{"compound": "BiSbSTeSe", "space_group": "Cm, no. 8", "system": "+2% biaxial strain in the (100) plane", "method": "rVV10", "atomic volume [Å^3/atom]": 31}
{"compound": "ordered MgSiP₁.₅As₀.₅", "space_group": "C2, no. 5", "method": "PET-OMAD-S (machine-learned potential)", "atomic volume [Å^3/atom]": 21}
{"compound": "ScAlN2", "space_group": "Cmmm", "method": "r²SCAN", "atomic volume [Å^3/atom]": 13}
{"compound": "Hf2TaSe4Te2", "space_group": "P3m1", "method": "r²SCAN+D3(BJ)-ATM", "atomic volume [Å^3/atom]": 26}
{"compound": "CuAgZnTiS₄", "space_group": "I4̄, no. 82", "method": "r²SCAN", "atomic volume [Å^3/atom]": 20}
{"compound": "SrAgIn", "space_group": "Imm2, no. 44", "system": "-2.25% biaxial strain in the (001) plane", "method": "GGA-PBEsol", "atomic volume [Å^3/atom]": 26}
{"compound": "cobalt sulfoantimonide", "space_group": "Pca2₁, no. 29", "method": "LDA", "atomic volume [Å^3/atom]": 16, "experimental value": "CoSbS (Pmn21): volume 17.15 Å³/atom (diffraction)"}
{"compound": "FePtNi₁₀", "space_group": "C2/m, no. 12", "system": "-1.6% uniaxial strain along [010]", "method": "SevenNet-0 (machine-learned potential)", "atomic volume [Å^3/atom]": 11}
{"compound": "Sc4Au3In", "space_group": "R-3m", "system": "+2% biaxial strain in the (10-10) plane", "method": "SOGGA", "atomic volume [Å^3/atom]": 20}
{"compound": "Li₂NaAuO", "space_group": "P4/mmm, no. 123", "method": "r²SCAN", "atomic volume [Å^3/atom]": 14}
{"compound": "MgCuZn₂", "space_group": "I4/mmm, no. 139", "method": "LDA", "atomic volume [Å^3/atom]": 14}
{"compound": "MnCo2Al", "space_group": "Fm-3m", "system": "+0.8% biaxial strain in the (001) plane", "method": "MACE-MPA-0 (machine-learned potential)", "atomic volume [Å^3/atom]": 12}
{"compound": "Li3NbO4", "space_group": "I4/mmm", "system": "-0.75% biaxial strain in the (110) plane", "method": "r²SCAN+D3(BJ)-ATM", "atomic volume [Å^3/atom]": 9, "experimental value": "unstrained Li3NbO4 (C2/m): volume 9.39 Å³/atom (20 K, diffraction)"}
{"compound": "TiIr", "space_group": "P4/mmm, no. 123", "method": "GGA-PBEsol", "atomic volume [Å^3/atom]": 15, "experimental value": "volume 15.21 Å³/atom (diffraction)"}
{"compound": "tantalum monosulfide", "space_group": "P6̄m2, no. 187", "method": "GGA-PBEsol", "atomic volume [Å^3/atom]": 15}
{"compound": "HgPb₂I₃Cl", "space_group": "Cm, no. 8", "method": "MACE-MPA-0 (machine-learned potential)", "atomic volume [Å^3/atom]": 54}